{"compound": "KInS3", "space_group": "Cmc21", "method": "PET-OMAD-S (machine-learned potential)", "lowest ω_opt(Γ) (< 0 if imaginary) [cm^-1]": -42.18}
{"compound": "tetragonal LaRh2Si2C", "space_group": "#139", "method": "DFT (r2SCAN)", "ΔE_f [eV atom⁻¹]": -0.93}
{"compound": "diindium pentatelluride(I)", "space_group": "#9", "method": "PET-MAD-S 1.6+D3(BJ) (machine-learned potential)", "remark": "doubtful", "ΔE_f [eV atom⁻¹]": -0.32, "experimental value": "In2Te5 (phase not stated): formation enthalpy = -0.2838 eV/atom"}
{"compound": "rock-salt burnt lime", "space_group": "#225", "system": "at a pressure of 4 GPa", "method": "rigid-ion Morse (force field)", "mean atomic volume [Å3/atom]": 13.2, "experimental value": "CaO (Fm-3m) at ambient pressure: volume = 13.91 Å³/atom (diffraction)"}